{"compound": "Bi2O3", "space_group": "R-3m, rhombohedral", "method": "r2SCAN", "volume per atom [Å³/atom]": 17.3, "measured": "Bi2O3 (P-421c): volume 16.88 Å³/atom (diffraction)"}
{"compound": "SrLa", "space_group": "P2/c, monoclinic", "method": "r2SCAN", "volume per atom [Å³/atom]": 46.4}
{"compound": "Co3In2P4", "space_group": "I4/mmm, tetragonal", "method": "r2SCAN+rVV10", "volume per atom [Å³/atom]": 14.4}
{"compound": "W4MnSi2", "space_group": "C2/c, monoclinic", "method": "r2SCAN", "total magnetic moment per atom [μB per atom]": 0.04}
{"compound": "PdS2O7", "space_group": "I4/m, tetragonal", "method": "HSE06", "calculated lowest direct bandgap [eV]": 2.38, "calculated fundamental gap including spin–orbit effects [eV]": 2.39}
{"compound": "SrCuIn5", "space_group": "Cmmm, orthorhombic", "method": "r2SCAN", "volume per atom [Å³/atom]": 25.6}
{"compound": "Ti2NbAl2", "space_group": "C2/m, monoclinic", "method": "r2SCAN", "theoretical density [g cm⁻³]": 4.87, "crystal binding energy relative to isolated atoms [eV atom⁻¹]": 4.94, "DOS at EF [per eV per atom]": 0.473}
{"compound": "LiBr", "space_group": "P6_3/mmc, hexagonal", "method": "r2SCAN+rVV10", "relative total energy ΔE of the NaCl-type polymorph [meV atom⁻¹]": -10}
{"compound": "Ba4Ti3TaO12", "space_group": "P4/mmm", "method": "r2SCAN", "compression modulus [GPa]": 179}
{"compound": "BaNiTe3", "space_group": "Pm-3m", "method": "r2SCAN", "remark": "the magnetic order is undecided", "total magnetic moment per atom [μB per atom]": 0.00}
{"compound": "In2MoO5", "space_group": "C2/c, monoclinic", "method": "r2SCAN+U", "maximum local magnetic moment [μB]": 1.12, "magnetization [T]": 0.05, "magnetic energy difference ΔE = E_other − EFM (lowest-energy other order) [meV per magnetic atom]": -5}
{"compound": "CoGaAl", "space_group": "F-43m, cubic", "method": "r2SCAN", "theoretical density [g cm⁻³]": 5.88, "E_hull (compound itself excluded from the hull) [meV atom⁻¹]": 222, "crystal binding energy relative to isolated atoms [eV atom⁻¹]": 3.86, "DOS at EF [per eV per atom]": 0.66}
{"compound": "Na8TiO6", "space_group": "I-4, tetragonal", "system": "(100)-oriented surface", "method": "r2SCAN", "remark": "perhaps lowered by a distortion", "surface energy per unit area [J m⁻²]": 0.50}
{"compound": "AuAl", "space_group": "Pnma, orthorhombic", "method": "r2SCAN", "rigidity modulus [GPa]": 28, "Young's modulus E [GPa]": 78}
{"compound": "Ni2GaAlS5", "space_group": "C2/m", "method": "r2SCAN+rVV10", "total magnetic moment per atom [μB per atom]": 0.06}
{"compound": "Hf6Nb2Mn11", "space_group": "P-6m2, hexagonal", "method": "r2SCAN", "volume per atom [Å³/atom]": 16.2}
{"compound": "alpha-Ga2O3", "space_group": "R-3c", "method": "r2SCAN+U", "total magnetic moment per atom [μB per atom]": 0.00}
{"compound": "HfInGa2", "space_group": "P4/mmm, tetragonal", "method": "r2SCAN", "theoretical density [g cm⁻³]": 8.82, "E_hull (compound itself excluded from the hull) [meV atom⁻¹]": 306, "crystal binding energy relative to isolated atoms [eV atom⁻¹]": 3.68, "DOS at EF [per eV per atom]": 0.50}
{"compound": "Hf2MoO6", "space_group": "P-1, triclinic", "method": "r2SCAN+U", "energy gain of the lowest magnetic state found (collinear or noncollinear) over the trial's own order [meV per magnetic atom]": 0.0, "non-collinear energy gain ΔE at fixed cell and atomic positions [meV per magnetic atom]": 0.0, "energy gain of noncollinear order over the lowest collinear state [meV per magnetic atom]": 0.0, "noncoplanar stabilization energy relative to the most stable coplanar or collinear spin configuration [meV per magnetic atom]": 0.0, "EFM − E_min (minimum over collinear and non-collinear orders) [meV per magnetic atom]": 0.0, "μ₀M (noncollinearity allowed) [T]": 0.23}
{"compound": "Mn2Au3Sb3", "space_group": "C2/m, monoclinic", "method": "r2SCAN+rVV10", "maximum local magnetic moment [μB]": 4.17, "magnetization [T]": 0.00, "absolute spin polarisation at the Fermi level [%]": 0.00, "magnetic energy difference ΔE = E_other − EFM (lowest-energy other order) [meV per magnetic atom]": -41}
{"compound": "Lu2ScCr6N9", "space_group": "R-3, rhombohedral", "method": "HSE06", "volume per atom [Å³/atom]": 10.0}
{"compound": "AsSe2", "space_group": "C2, monoclinic", "method": "G0W0 from r2SCAN (with r2SCAN's spin-orbit coupling added)", "calculated direct QP gap (G₀W₀+SOC) [eV]": 1.83, "calculated difference between the direct and fundamental band gaps (G0W0+SOC) [eV]": 0.12}
{"compound": "Ca3Fe2B4C4As2", "space_group": "C2, monoclinic", "method": "r2SCAN", "theoretical density [g cm⁻³]": 3.99, "E_hull (compound itself excluded from the hull) [meV atom⁻¹]": 76, "crystal binding energy relative to isolated atoms [eV atom⁻¹]": 5.60, "DOS at EF [per eV per atom]": 0.06}
{"compound": "NaBO2", "space_group": "I-42d, tetragonal", "method": "r2SCANh", "calculated VBM–CBM gap [eV]": 8.03}
{"compound": "SrC2", "space_group": "I4/mcm, tetragonal", "method": "HSE06", "calculated VBM–CBM gap [eV]": 2.38}
{"compound": "YMn2Al2C", "space_group": "P4/mmm", "system": "no spin", "method": "r2SCAN", "theoretical density [g cm⁻³]": 5.26, "crystal binding energy relative to isolated atoms [eV atom⁻¹]": 4.41, "DOS at EF [per eV per atom]": 1.123}
{"compound": "Fe2W2O9", "space_group": "Cmc2_1, orthorhombic", "method": "r2SCAN+U, by a search for non-collinear orders", "M_tot (noncollinear) [μB per formula unit]": 0.00}
{"compound": "Rb5K4Pt2C4I5", "space_group": "C2/m, monoclinic", "method": "HSE06", "calculated VBM–CBM gap [eV]": 1.82}
{"compound": "SnSi2O5", "space_group": "P-1, triclinic", "method": "r2SCAN+rVV10", "calculated VBM–CBM gap [eV]": 3.06}
{"compound": "Zr3SiO8", "space_group": "I-42m", "method": "HSE06", "calculated VBM–CBM gap [eV]": 5.66}
{"compound": "TiRu2O6", "space_group": "P4_2/mnm, tetragonal", "method": "r2SCAN+U", "E_f [eV atom⁻¹]": -1.92}
{"compound": "MnAlBO5", "space_group": "Pnnm", "method": "r2SCAN+U", "E_f [eV atom⁻¹]": -2.55}